| Formula | Symmetry | Functional | Remark | Result | experimental value |
|---|---|---|---|---|---|
| F6 Mn1 Rb1 Sc1 | #46 | r2SCAN | - | largest atomic moment 4.23 μB; magnetisation 0.00 T; lead of parallel spins over the best other order -11 meV per magnetic atom | - |
| F5 Na1 V2 | #44 | r2SCAN+U | the magnetic order is undecided | largest atomic moment 2.27 μB; magnetisation 0.70 T; lead of parallel spins over the best other order 0.0 meV per magnetic atom | - |
| In1 Mn1 Y1 | #38 | r2SCAN | - | largest atomic moment 4.15 μB; magnetisation 0.17 T; size of the spin polarisation at Fermi level 71 %; lead of parallel spins over the best other order -132.5 meV per magnetic atom | - |
| Ca4 Mn1 S5 | #129 | r2SCAN | - | largest atomic moment 3.90 μB; magnetisation 0.00 T; lead of parallel spins over the best other order -569.8 meV per magnetic atom | - |
| K1 S2 U1 | #166 | r2SCAN+rVV10 | the magnetic order is undecided | largest atomic moment 2.52 μB; magnetisation 0.33 T; size of the spin polarisation at Fermi level 100 %; lead of parallel spins over the best other order 0.0 meV per magnetic atom | - |
| Co2 Cs2 O5 | #160 | r2SCAN+U | - | largest atomic moment 2.78 μB; magnetisation 0.00 T; lead of parallel spins over the best other order -504 meV per magnetic atom | - |
| Li2CuO2 | Immm | HSE06 | - | largest atomic moment 0.71 μB; magnetisation 0.00 T; lead of parallel spins over the best other order -1 meV per magnetic atom | ordered moment = 0.963 μB (orthorhombic Immm, single crystal, for Cu, 2 K, single-crystal neutron diffraction), saturation moment per atom = 0.198 μB (single crystal, in a saturating field, 1.45 K, pulsed-field magnetization to 60 T) |
| F6 Fe1 Rb2 V1 | #139 | r2SCAN | - | largest atomic moment 3.38 μB; magnetisation 0.08 T; lead of parallel spins over the best other order -19 meV per magnetic atom | - |
| Br9 Mo2 Na3 | #189 | r2SCAN+rVV10 | - | largest atomic moment 1.85 μB; magnetisation 0.00 T | - |
| Cs3 F3 Fe2 O3 | #8 | r2SCAN+U | - | largest atomic moment 3.68 μB; magnetisation 0.00 T; lead of parallel spins over the best other order -329 meV per magnetic atom | - |
| TiCl3 (titanous chloride) | #15 | r2SCAN+U+rVV10 | the magnetic order is undecided | largest atomic moment 0.82 μB; magnetisation 0.00 T; lead of parallel spins over the best other order -4 meV per magnetic atom | - |
| Co1 O2 Rb1 | #29 | r2SCAN+U | - | largest atomic moment 2.66 μB; magnetisation 0.00 T; lead of parallel spins over the best other order -122 meV per magnetic atom | - |
| WF3 | R-3c | r2SCAN+U | - | largest atomic moment 1.51 μB; magnetisation 0.00 T; lead of parallel spins over the best other order -13 meV per magnetic atom | - |
| Cs1 Fe1 O2 | #9 | r2SCAN+U | - | largest atomic moment 3.67 μB; magnetisation 0.00 T; lead of parallel spins over the best other order -345 meV per magnetic atom | Cs1 Fe1 O2 (Pbca): ordered moment = 3.9 μB (for Fe, neutron powder diffraction) |
| Ni2GeO4 | Fd-3m | r2SCAN+U | - | largest atomic moment 1.70 μB; magnetisation 0.00 T; lead of parallel spins over the best other order -3 meV per magnetic atom | ordered moment = 2.2 μB (cubic, for Ni, 4.2 K) |
| Co1 Sc1 Si1 | #189 | r2SCAN | - | largest atomic moment 1.01 μB; magnetisation 0.00 T; size of the spin polarisation at Fermi level 0.0 %; lead of parallel spins over the best other order -9 meV per magnetic atom | - |